First-principles data

## orthorhombic MoW3O12 [Pmm2, #25]
HSE06@PBE results
calculated smallest valence-to-conduction band gap at the same k-point: 1.978 eV

## cubic AlTiBi2O6 [Fm-3m, #225]
DFT (PBEsol) results
cell length a: 7.687 Å
mass per unit volume: 8.610 g/cc
mean nearest-neighbour distance: 2.062 Å

## Sc2InN3 [Immm]
DFT (PBEsol) results
remark: doubtful: it includes the strain energy of another functional's geometry
formation energy from the elements: -1.3 eV atom⁻¹

## tetragonal Cd2SeTe [P-4m2, #115], ε_biax = +1% in the (001) plane
Stillinger-Weber (force field) results
average volume per atom: 31 Å³ per atom

## WMo3N4 [P-3m1], +2% biaxial strain in the (0001) plane
DFT (PBEsol) results
DOS within ~0.2 eV of E_F: 0.380 states/eV per atom
ΔE vs. the undeformed cell: 17.21 meV atom⁻¹
⟨σ_∥⟩ (tension positive): 13.80 GPa

## hexagonal Au5Sr [P6/mmm, #191]
revPBE results
remark: doubtful: it includes the strain energy of another functional's geometry
formation energy from the elements: -0.4 eV atom⁻¹

## Hg4TeSeS2 [Cm]
Stillinger-Weber (force field) results
lowest ω_opt(Γ) (< 0 if imaginary): 44.13 cm^-1

## hexagonal SnMn3 [P6_3/mmc, #194], biaxially strained by +1% in the (0001) plane, cell otherwise fixed
DFT (PBE) results
remark: doubtful
DOS within ~0.2 eV of E_F: 0.815 states/eV per atom
spin polarization near the Fermi level: -10.01 %

## tetragonal Mn2Ag3Ho3S8 [P-4, #81]
DFT (PBE) results
formation energy from the elements: -1.3 eV atom⁻¹

## monoclinic NbTa2TiC4 [P2/m, #10], uniaxial [010] strain of -0.8%
DFT (PBE) results
largest C–ligand distance in the first coordination shell: 2.240 Å
average transverse strain: 0.175 %

## NaAlH4 [I41/a]
PET-MAD-S 1.6 (machine-learned potential) results
remark: without LO-TO splitting
ω_max(Γ): 1830 cm^-1
experimental value: highest zone-centre phonon = 1762 cm⁻¹ (Raman)

## orthorhombic ZnCd2S2Se [Imm2, #44]
PET-MAD-S 1.6 (machine-learned potential) results
average volume per atom: 24 Å³ per atom

## NbTi3O8 [C222], +1% biaxial strain in the (001) plane
DFT (PBE) results
cell length a: 5.520 Å
unit-cell edge length b: 9.822 Å
lattice parameter c: 5.405 Å
mass per unit volume: 4.131 g/cc
mean nearest-neighbour distance: 1.972 Å
minimum first-shell distance around O: 1.951 Å

## monoclinic NiTi3Si4 [Pm, #6], biaxially strained by +2.25% in the (001) plane, cell otherwise fixed
DFT (PBEsol) results
mean nearest-neighbour distance: 2.468 Å
minimum first-shell distance around Ni: 2.308 Å
largest Ni–ligand distance in the first coordination shell: 2.894 Å

## trigonal YGaN2 [P3m1, #156]
DFT (PBE) results
electron effective mass m*: 0.13 m₀

## TiPbBr6, 2D slab, ε = +3.2% along the shortest lattice translation, zero transverse strain
DFT (PBEsol) results
calculated band-gap energy: 1.5 eV